DFT results

crystal  space group  method  remark  result  experimental value
zircon-type NdVO4  -  r²SCAN+rVV10  -  lattice parameter a 7.332 Å; unit-cell parameter c 6.428 Å  a = 7.33, c = 6.43 Å (diffraction)
Dy2O3  Ia-3  r²SCAN+rVV10  -  lattice parameter a 10.567 Å  a = 10.65 Å (D5_3 (bixbyite type), diffraction)
B2 ScIr  -  r2SCAN meta-GGA  -  lattice parameter a 3.211 Å  a = 3.206 Å
Rb2CuCl4  Cmce  HSEsol  -  lattice parameter a 15.441 Å; length of lattice vector b 7.116 Å; unit-cell parameter c 7.116 Å  a = 15.54 Å (295 K, neutron powder diffraction, on the paper's own axes)
tetragonal KN3  -  DFT (PBEsol)  -  lattice parameter a 6.065 Å; unit-cell parameter c 7.044 Å  a = 6.119, c = 7.102 Å (tetragonal, single crystal, X-ray diffraction)
Lu5Sn3  P63/mcm  DFT (PBEsol)  -  lattice parameter a 8.645 Å; unit-cell parameter c 6.270 Å  -
half-Heusler MnIrSn  -  AM05  -  lattice parameter a 6.052 Å  a = 6.182 Å (diffraction)
jadarite NaLiHSiB3O8  -  revPBE+D3  -  lattice parameter a 6.765 Å; length of lattice vector b 13.891 Å; unit-cell parameter c 7.681 Å; β angle 124.01 deg  -
Tl2SeO4  Pnma, No. 62  HSE06+D3  D3 may have made this false  lattice parameter a 8.227 Å; length of lattice vector b 6.237 Å; unit-cell parameter c 11.256 Å  a = 7.927, b = 6.086, c = 10.934 Å (291 K, diffraction, on the paper's own axes)
Ba4Ag3Ge20  Pm-3n, No. 223  BEEF-vdW  -  lattice parameter a 11.110 Å  a = 10.847 Å (clathrate type I, 298 K)
B2 TiCo  -  r2SCAN meta-GGA  -  lattice parameter a 2.994 Å  a = 2.986 Å (CsCl type)
Li(H2SeO3)(HSeO3)  Pc, No. 7  DFT (PBE)  -  lattice parameter a 5.569 Å; length of lattice vector b 8.493 Å; unit-cell parameter c 7.197 Å; β angle 122.78 deg  -
scheelite-type CaMoO4  I41/a  PBE+U  -  lattice parameter a 5.287 Å; unit-cell parameter c 11.566 Å  a = 5.226, c = 11.43 Å (scheelite, 298 K, X-ray diffraction)
chalcopyrite CdGeP2  I-42d  SCAN  -  lattice parameter a 5.738 Å; unit-cell parameter c 10.843 Å  a = 5.741, c = 10.775 Å (chalcopyrite, 298 K)
tetradymite-type Sb2Te2Se  -  revPBE  it relaxed far from the starting structure  lattice parameter a 4.269 Å; unit-cell parameter c 41.884 Å  a = 4.188, c = 29.937 Å (tetradymite type)
double hexagonal close-packed La  -  HSE06+D3  -  lattice parameter a 3.662 Å; unit-cell parameter c 11.636 Å  a = 3.77, c = 12.16 Å (α, hexagonal, 293 K)
cotunnite (PbCl2)  -  vdW-DF2  -  lattice parameter a 7.883 Å; length of lattice vector b 4.687 Å; unit-cell parameter c 9.420 Å  a = 7.608, b = 4.525, c = 9.03 Å (diffraction, on the paper's own axes)
H3PO4  P21/c, No. 14  revPBE  it relaxed far from the starting structure  lattice parameter a 6.115 Å; length of lattice vector b 4.959 Å; unit-cell parameter c 14.419 Å; β angle 95.09 deg  -
fcc Cs  -  r²SCANh  -  lattice parameter a 7.926 Å  -
K2WO4  C2/m, No. 12  DFT-LDA  -  lattice parameter a 12.054 Å; length of lattice vector b 5.912 Å; unit-cell parameter c 7.326 Å; β angle 115.43 deg  a = 12.39, b = 6.105, c = 7.56 Å (crystal structure determination, on the paper's own axes)
olivine Mg2SiO4  -  MS2  -  lattice parameter a 10.168 Å; length of lattice vector b 5.963 Å; unit-cell parameter c 4.746 Å  a = 10.203, b = 5.982, c = 4.752 Å (295 K, diffraction, on the paper's own axes)
demicheleite-(Cl) (BiSCl)  Pnma, No. 62  r²SCAN+rVV10  -  lattice parameter a 7.815 Å; length of lattice vector b 3.990 Å; unit-cell parameter c 9.898 Å  a = 7.75, b = 3.994, c = 9.976 Å (powder X-ray diffraction, on the paper's own axes)
chalcopyrite AgInS2  I-42d  PBE0  -  lattice parameter a 5.911 Å; unit-cell parameter c 11.340 Å  a = 5.828, c = 11.19 Å (chalcopyrite, L.T., 298 K)
scheelite-type NaIO4  I41/a, No. 88  DFT (PBE)  -  lattice parameter a 5.441 Å; unit-cell parameter c 12.265 Å  a = 5.32, c = 11.93 Å (scheelite type)
tetragonal PbTiO3  -  rev-vdW-DF2  -  lattice parameter a 3.877 Å; unit-cell parameter c 4.332 Å  a = 3.904, c = 4.152 Å (tetragonal perovskite, 300 K)
rock salt MnS  -  r2SCAN meta-GGA  -  lattice parameter a 5.174 Å  a = 5.223 Å (fcc, 298 K)
YbVO4  I41/amd, No. 141  r2SCAN meta-GGA  -  lattice parameter a 7.039 Å; unit-cell parameter c 6.226 Å  a = 7.02, c = 6.23 Å (ZrSiO4 type)
ErFeO3 orthoferrite  -  BLYP  -  lattice parameter a 5.823 Å; length of lattice vector b 7.530 Å; unit-cell parameter c 5.273 Å  a = 5.582, b = 7.591, c = 5.263 Å (diffraction, on the paper's own axes)
cubic perovskite SrGeO3  -  DFT (PBE)  -  lattice parameter a 3.854 Å  -
B2 NiAl  Pm-3m, No. 221  r²SCAN+D3  -  lattice parameter a 2.848 Å  a = 2.887 Å (B2 (CsCl type), stoichiometric)
cubic double perovskite Ba2ZnWO6  -  BLYP  -  lattice parameter a 8.304 Å  a = 8.118 Å (powder XRD)
chalcopyrite-type ZnSiP2  -  OFR2  -  lattice parameter a 5.357 Å; unit-cell parameter c 10.446 Å  a = 5.4, c = 10.44 Å